tetrairon nitride (Pm-3m) was studied in MACE-MPA-0 (machine-learned potential), where its volume equals 10.8 Å³/atom. As measured, Fe4N (P-43m) has a volume of 10.89 Å³/atom (diffraction).